Computed values

Neutral Cu(i) in AlCu2Hf in P63/mmc, No. 194 (32-atom supercell) was studied in HSE12s, where its DOS near EF (about ±0.4 eV) equals 0.273 states/eV per atom.

Within r2SCAN, the (110) surface plane of PtFeSc2 in P4/mmm, No. 123 (4.5 Å thick) is found to have a nearest-neighbor distance averaged over all atoms of 2.407 Å, a height difference between the highest and lowest nuclei in the film of 2.579 Å and a separation of the closest pair of atoms of 2.302 Å.

A (101) film of Sc2Sb (ca. 7 Å thick, outermost scandium exchanged for yttrium) was studied in HSE06, where its DOS near EF (about ±0.2 eV) equals 1.011 states/eV per atom.

The (110) surface plane of Ru4MoHf5 in P4/mmm, No. 123 (9.1 Å thick) was studied in HSE06, where its calculated electronic band gap equals 0.00 eV.

The (100) surface plane of KP in P212121, No. 19 (9.0 Å thick) was studied in MS-PBEl, where its conduction band minimum below the vacuum level equals 2.18 eV.

Within HSE06, the (100) surface of Rb2TiF5 in Immm (10.0 Å film) is found to have a conduction band minimum below the vacuum level of 0.87 eV.

Within WC, In5Sb3S3 in Pmm2, No. 25 (remark: doubtful: it includes the strain energy of another functional's geometry) is found to have a formation energy from the elements of -0.22 eV per atom.

Neutral V(Pt) in Pt2La3Si4 in C2/m, No. 12 (pure-element reservoirs, 27-atom supercell) was studied in PET-MAD-S 1.6 (machine-learned potential), where its formation energy E_f equals 2.66 eV.

Within PET-MAD-S 1.6 (machine-learned potential), the (001) surface of KMnO4 in Pnma (3.7 Å film) is found to have a surface energy γ of 0.18 J/m2.

Within MS-B86bl, CuBi3GeSe7 in P63, No. 173 is found to have a calculated electronic band gap of 1.14 eV.

Within r²SCAN+rVV10, the (001) surface plane of NiTa2Ge in P21/m, No. 11 (13.1 Å thick) is found to have a surface energy γ of 2.80 J/m2.

Neutral V(Mg) in In3Pd4Mg in I4/mmm, No. 139 (pure-element reservoirs, 32-atom supercell) was studied in MS-B86bl (remark: doubtful: it includes the strain energy of another functional's geometry), where its formation energy E_f equals 2.36 eV.

Ir substituting for Ge in Ti5Ge3 in P63/mcm (1 in 12) was studied in PET-MAD-S 1.6 (machine-learned potential), where its ΔE_sub equals 0.41 eV.

Within HSE06, Sn2CN2O in Pccn, No. 56 is found to have a calculated largest energy gap near the Fermi level of 2.127 eV and a calculated occupied-unoccupied gap of 2.127 eV.

The (11-20) surface of BaZrO3 in R-3c (8.9 Å film) was studied in HSE06, where its nearest-neighbor distance averaged over all atoms equals 2.144 Å, its height difference between the highest and lowest nuclei in the film equals 8.005 Å and its separation of the closest pair of atoms equals 1.908 Å.

Within HSE06, Mn3VSe6 in R3, No. 146 (remark: not the ground state) is found to have a max. atomic spin moment ms of 4.044 Bohr magnetons.

A neutral I vacancy in ZrCl2I2 in P2/c (30-atom cell) was studied in r²SCAN+D3(BJ)-ATM, where its M_tot per cell equals 1 Bohr magnetons and its max. atomic spin moment ms equals 0.335 Bohr magnetons.

Within PBEsol, Pb(In) in InAgSe2 in R-3m, No. 166 (1/7 substitution) is found to have a ΔE_sub of 0.09 eV.

Within HSE06, the (100) surface plane of Al7Mg2Ca3 in C2/m, No. 12 (9.2 Å thick) is found to have a work function of 3.42 eV.

Within r2SCAN, TaLi6KO6 in R-3m, No. 166 is found to have an a of 8.191 Å and a unit-cell parameter c of 7.188 Å. In the lab, it shows a = 8.226, c = 7.212 Å (experiment).

Within r2SCAN, Sn3Cu10 in P63/m, No. 176 is found to have a formation energy from the elements of 0.03 eV per atom.

Within rVV10, Ni(W) in 2H-WSe2 (1/18 substitution) (remark: doubtful: the moment doesn't fit the electron count, so bands are partly filled on this k-mesh) is found to have a calculated largest energy gap near the Fermi level of 0.240 eV and a calculated occupied-unoccupied gap of 0.000 eV. In the lab, undoped WSe2 (layer-type, P63/mmc) shows a band gap of 1.2 eV.

Within PBEsol, the (100) surface plane of WZnSr2O6 in I4/m, No. 87 (8.3 Å thick) is found to have a surface energy γ of 1.15 J/m2.

Within HSE06, the (110) surface plane of ZnCaBaAs2 in Cmc21, No. 36 (8.4 Å thick) is found to have a conduction band minimum below the vacuum level of 1.70 eV.

CoSbO4 in C2/c, No. 15 was studied in r2SCAN, where its mean interatomic distance between cobalt and its 6 nearest neighbouring atoms equals 2.062 Å.

BiSrCs in P4/nmm, No. 129 was studied in r2SCAN, where its volume equals 50.6 Å³/atom.

Within LDA, PbLi2GeS3Se in Cm, No. 8 is found to have a CBM effective mass of 0.36 m0.

Within PBEsol, the (100) surface plane of U3O8 in Cmmm, No. 65 (6.9 Å thick) is found to have a nearest-neighbor distance averaged over all atoms of 2.098 Å, a height difference between the highest and lowest nuclei in the film of 5.794 Å and a separation of the closest pair of atoms of 2.062 Å.

Zn20Fe2Zr in Fd-3m, No. 227 was studied in HSE06, where its formation energy from the elements equals 0.00 eV per atom.

Y2Ga3ScN6 in C2 was studied in r2SCAN, where its CBM effective mass equals 0.47 m0.

Pb(Au) in AuCs5O2Se in P4/mmm, No. 123 (1/4 substitution) was studied in HSE06, where its calculated largest energy gap near the Fermi level equals 1.074 eV, its calculated occupied-unoccupied gap equals 1.074 eV, its M_tot per cell equals 1 Bohr magnetons and its max. atomic spin moment ms equals 0.160 Bohr magnetons.

The (11-20) surface plane of IrB3 in P63/mmc, No. 194 (4.4 Å thick) was studied in r2SCAN, where its nearest-neighbor distance averaged over all atoms equals 1.789 Å, its height difference between the highest and lowest nuclei in the film equals 2.746 Å and its separation of the closest pair of atoms equals 1.614 Å.